{"compound": "Ti3Ta2B6", "space_group": "Cmmm", "method": "r2SCAN meta-GGA", "R(450 nm) [%]": 48, "R(550 nm) [%]": 47, "R(633 nm) [%]": 48, "R(650 nm) [%]": 48}
{"compound": "CaYAgS3", "space_group": "#12", "method": "r2SCAN meta-GGA", "principal EFG component Vzz at the Y site [×10²¹ V/m²]": -0.78, "EFG asymmetry parameter η at the Y site": 0.84}
{"compound": "Y4SnN3", "space_group": "P63/mmc", "method": "HSE06 hybrid DFT", "calculated electronic band gap [eV]": 0.00}
{"compound": "SrCoN3", "space_group": "#12", "method": "r2SCAN meta-GGA", "elastic shear modulus [GPa]": 15.5, "modulus of elasticity [GPa]": 42.4, "negative ratio of transverse to axial strain": 0.37, "density ρ [g/cm³]": 3.77, "bulk modulus under hydrostatic loading [GPa]": 48.4, "universal anisotropy index A^U": 3.5}
{"compound": "CdVO3F", "space_group": "#11", "method": "r2SCAN meta-GGA", "number of electrons in occupied 4d states per Cd atom": 9.9, "occupied Cd 4d band centre relative to the VBM [eV]": -5.88, "number of electrons in occupied 3d states per V atom": 2.9, "occupied V 3d band centre relative to the VBM [eV]": -3.13, "number of electrons in occupied 2p states per O atom": 4.8, "occupied O 2p band centre relative to the VBM [eV]": -2.15}
{"compound": "HfCo5P2", "space_group": "#71", "method": "r2SCAN meta-GGA", "PDOS(EF) of hafnium 5d orbitals per eV per atom of Hf": 0.21, "PDOS(EF) of cobalt 3d orbitals per eV per atom of Co": 0.69, "PDOS(EF) of phosphorus 3p orbitals per eV per atom of P": 0.075}
{"compound": "Rb3LiPtO4", "space_group": "#15", "method": "r2SCAN shifted to the HSE06 gap", "n (E ∥ b, λ = 589 nm)": 1.90, "principal refractive index at 589 nm (axis inclined 11° to c)": 2.01, "principal refractive index at 589 nm (26° from a)": 2.45}
{"compound": "NaReBr6", "space_group": "#12", "method": "r2SCAN meta-GGA", "Curie point temperature [K]": 171, "T_MFA [K]": 238, "Curie–Weiss temperature [K]": 238, "magnon bandwidth [meV]": 110}
{"compound": "Zr6C2NSe3", "space_group": "#12", "method": "r2SCAN meta-GGA", "DOS at EF [per eV per atom]": 0.56}
{"compound": "SrIr2Al9", "space_group": "#191", "method": "r2SCAN meta-GGA", "DOS at EF [per eV per atom]": 0.12}
{"compound": "NaTl3Np3S8", "space_group": "#166", "method": "r2SCAN+rVV10", "number of electrons in occupied 6s states per Tl atom": 1.9, "occupied Tl 6s band centre relative to the VBM [eV]": -4.20, "number of electrons in occupied 6p states per Tl atom": 0.9, "number of electrons in occupied 6d states per Np atom": 2.3, "number of electrons in occupied 5f states per Np atom": 3.9, "occupied Np 5f band centre relative to the VBM [eV]": -0.82}
{"compound": "Ra2Pb3O8", "space_group": "#12", "method": "r2SCAN meta-GGA", "E_hull [meV atom⁻¹]": 9, "E_coh per atom [eV per atom]": 4.26, "density ρ [g/cm³]": 8.32, "E_form (SOC) [eV per atom]": -1.580}
{"compound": "NpBr4Cl2", "space_group": "#2", "method": "r2SCAN+rVV10", "magnitude of the Np spin magnetic moment with spin-orbit coupling [Bohr magnetons]": 1.35}
{"compound": "MgBe2F6", "space_group": "#15", "method": "r2SCAN meta-GGA", "principal EFG component Vzz at the Mg site [×10²¹ V/m²]": 0.54, "EFG asymmetry parameter η at the Mg site": 0.87, "Mg quadrupolar coupling magnitude [MHz]": 2.60, "highest Mg NQR frequency [MHz]": 0.704, "principal EFG component Vzz at the Be site [×10²¹ V/m²]": 0.22, "EFG asymmetry parameter η at the Be site": 0.84}
{"compound": "Y2Ni4RhGe3", "space_group": "#115", "method": "r2SCAN meta-GGA", "number of electrons in occupied 4d states per Y atom": 2.1, "centroid of the occupied Y 4d PDOS (EF = 0) [eV]": -2.75, "number of electrons in occupied 3d states per Ni atom": 8.9, "centroid of the occupied Ni 3d PDOS (EF = 0) [eV]": -2.13, "number of electrons in occupied 4d states per Rh atom": 8.4, "centroid of the occupied Rh 4d PDOS (EF = 0) [eV]": -2.67}
{"compound": "BiAlCl6", "space_group": "#14", "method": "r2SCAN+rVV10 shifted to the HSE06 gap", "long-wavelength refractive index": 1.85, "high-frequency dielectric constant": 3.44, "n(589 nm)": 1.90, "Δn (long-wavelength limit)": 0.042, "Δn at 589 nm": 0.050, "Abbe number": 26}
{"compound": "K2TlScBr6", "space_group": "#146", "method": "HSE06 hybrid DFT", "calculated electronic band gap [eV]": 3.98}
{"compound": "K2BiAuCl6", "space_group": "#1", "method": "r2SCAN+rVV10", "number of electrons in occupied 3p states per K atom": 6.0, "occupied K 3p band centre relative to the VBM [eV]": -12.10, "number of electrons in occupied 6s states per Bi atom": 2.0, "occupied Bi 6s band centre relative to the VBM [eV]": -9.11, "number of electrons in occupied 6p states per Bi atom": 1.9, "number of electrons in occupied 5d states per Au atom": 9.6}
{"compound": "BaCdPoO", "space_group": "#186", "method": "r2SCAN+rVV10", "Bader partial charge averaged over Ba sites [e]": 1.49, "Bader partial charge averaged over Cd sites [e]": 0.62, "Bader partial charge averaged over Po sites [e]": -0.76, "Bader partial charge averaged over O sites [e]": -1.35}
{"compound": "Lu2Zn17", "space_group": "#166", "method": "r2SCAN meta-GGA", "atomic volume [A^3/atom]": 15.2, "observed": "volume = 15.85 Å³/atom (diffraction)"}
{"compound": "HfZn3", "space_group": "#166", "method": "r2SCAN meta-GGA", "imaginary part of the interband dielectric function at 3 eV": 12, "imaginary part of the interband dielectric function at 5 eV": 11}
{"compound": "C6H10O5", "space_group": "#5", "method": "r2SCAN+rVV10", "effective hole mass along a direction 5° from the a axis [m0]": 2.0, "hole effective mass at 5° from the c* axis [m0]": 2.7, "effective hole mass parallel to b [m0]": 13}
{"compound": "Tc2O3F2", "space_group": "P-1", "method": "r2SCAN meta-GGA", "effective hole mass 8° away from the [110] direction [m0]": 1.6, "effective hole mass 21° away from the [1−10] direction [m0]": 9.2, "hole effective mass at 16° from the c* axis [m0]": 13}
{"compound": "BaAu4Ge12", "space_group": "Im-3", "method": "r2SCAN meta-GGA", "CIELAB lightness L*": 83, "CIELAB a*": 0.00, "b* value": 1, "metric chroma C*ab": 1}